crystal  symmetry  functional  formation energy [eV/atom]  expt.
C15 YIr2  #227  HSE06  -0.89  formation enthalpy -178.2 kJ/mol (powder, direct synthesis calorimetry at 1473 K)
orthorhombic antimony trisulfide  -  r2SCAN  -0.31  formation enthalpy -36 kcal/mol (298 K)
GdRh2Si2  #139  BEEF-vdW  -1.07  -
3R-silver indium oxide  -  BEEF-vdW  -1.07  -